Calculated properties

AgCu2 (I4/mmm) | r2SCAN+rVV10 (remark: doubtful) | mean Fermi velocity: 10.11 10⁵ m/s
monoclinic disilver carbonate, biaxially strained by -1.5% in the (010) plane | DFT (PBEsol) (remark: without LO-TO splitting) | highest zone-center phonon: 1496 cm⁻¹
HP3-silicon(IV) sulfide | r2SCAN meta-GGA | lattice constant a: 5.544 Å | lattice constant c: 8.697 Å | density: 2.291 g/cm³ | mean distance to the nearest neighbour: 2.136 Å; vs experiment: a = 5.42, c = 8.718 Å (X-ray diffraction); SiS2 (orthorhombic, Ibam): density = 2.02 g/cm³
TiVCu2Ge4 (#99) | r2SCAN meta-GGA | resistivity from phonons at 300 K (in the basal plane): 28.88 μΩ cm | resistivity from phonons at 300 K (along c): 81.49 μΩ cm | electron-phonon coupling constant λ: 0.211 | electrons' mean free path at 300 K: 10.54 nm
AlGa2PAs2 (#119) | r2SCAN meta-GGA | volume: 21.9 Å³ per atom
ordered CaCuP0.5As0.5 (#187) | DFT (PBEsol) | density of states within about 0.2 eV of the Fermi level: 0.164 states/eV per atom | shear modulus (Hill average): 50.77 GPa | Young's modulus (Hill average): 124.5 GPa | elastic constant C11: 187.5 GPa | elastic constant C12: 52.49 GPa | elastic constant C13: 39.12 GPa
Mg2KGaS4 (#121) | HSE06 hybrid DFT | volume: 23.5 Å³ per atom
LaZnCu4 (#216), at the lattice parameters of LaAuCu4 | vdW-DF3-opt1 | density of states within about 0.2 eV of the Fermi level: 0.485 states/eV per atom
SnSTe (P-3m1) | r2SCAN+rVV10 | volume: 27.6 Å³ per atom
RbAgGaF6 (#5) | PET-MAD-S 1.6 (machine-learned potential) | lowest optical phonon at the zone centre (negative if imaginary): 42.62 cm⁻¹
Fr3TeSe (P-6) | PBEsol+SOC | computed band gap: 1.00 eV
WSi3C4 (#38), biaxially strained by -4.5% in the (001) plane | GFN1-xTB (tight binding) (remark: without LO-TO splitting) | highest zone-center phonon: 812 cm⁻¹
BiSO3F (P21/m) | r2SCAN meta-GGA | formation energy: -1.60 eV per atom
Ca2La4Pb2ON (#139) | PET-OMat-S (machine-learned potential) | lowest optical phonon at the zone centre (negative if imaginary): 48.67 cm⁻¹
ordered Sn0.5SiGe1.5N4 (#6) | PET-OMAD-S+D3(BJ) (machine-learned potential) | volume: 12.1 Å³ per atom
PdGa2F6 (#225) | r2SCAN meta-GGA | electron effective mass: 1.53 electron masses